Calculated properties

HSE06 hybrid DFT run on Sn2SiSSe5 (space group P3m1) finished: computed minimum direct band gap = 1.379 eV
DFT-LDA run on C4H10N4O2 (space group P21/c) finished: computed minimum direct band gap = 4.293 eV
HSE06 hybrid DFT run on SbScO3 (space group R3m) finished: computed minimum direct band gap = 4.782 eV
HSE06@PBE run on ordered InSe0.5S0.5, freestanding sheet finished: computed minimum direct band gap = 2.440 eV
HSE06+D3(BJ) run on Sn2PtS6 (space group C2/m), pressure: 6 GPa finished: computed minimum direct band gap = 2.034 eV, hole effective mass mh* harmonically averaged over directions = 0.478 m_0
revTPSS run on cubic Ba2BiTaO6 (space group Fm-3m), pressure: 5 GPa finished: computed minimum direct band gap = 2.442 eV [observed: Ba2BiTaO6 (R-3): band gap = 3.2 eV (film, 40 nm, optical absorption)]
HSE06 hybrid DFT run on FeSi2 (space group Cmce), pressure: 2 GPa finished: computed minimum direct band gap = 1.784 eV, hole effective mass mh* harmonically averaged over directions = 0.265 m_0 [observed: FeSi2 (Cmce) at ambient pressure: hole mass = 0.9 m_e (multi-band fit to Udono's measured conductivity); FeSi2 (β, Cmce) at ambient pressure: smallest direct gap = 0.84 eV (298 K, optical measurements)]
LAK run on NaIn2Br3 (space group Immm) finished: computed minimum direct band gap = 2.209 eV
DD-r2SCANH run on C6F4Br2 (space group P21/c), in the C6F4I2 lattice finished: computed minimum direct band gap = 6.506 eV
HSE12 run on CsNaPdSi2 (space group P-6m2) finished: computed minimum direct band gap = 1.251 eV, hole effective mass mh* harmonically averaged over directions = 0.461 m_0
HSE06 hybrid DFT run on Ga3PO7 (space group R3m) finished: computed minimum direct band gap = 5.390 eV
HSE06 hybrid DFT run on B6PBi3Sb2 (space group P3m1), uniaxial [1-100] strain of +0.8% finished: computed minimum direct band gap = 0.501 eV, elastic strain energy = 0.679 meV per atom, stress along the uniaxial loading direction (positive for tension) = 1.651 GPa
HSE12 run on B1 AlN finished: computed minimum direct band gap = 7.995 eV, hole effective mass mh* harmonically averaged over directions = 0.544 m_0 [observed: AlN (F-43m): smallest direct gap = 5.93 eV (film, spectroscopic ellipsometry)]
SOGGA11-X run on Ga2BPAs2 (space group Imm2), +3% biaxial strain parallel to (001) finished: computed minimum direct band gap = 3.104 eV
HSE03 run on ordered SnS0.2Se0.6Te0.2 (space group I4mm), uniaxial [001] strain of +2%, laterally clamped finished: computed minimum direct band gap = 0.282 eV
HSE06 hybrid DFT run on Zn4AtI7 (space group Cm) finished: computed minimum direct band gap = 2.413 eV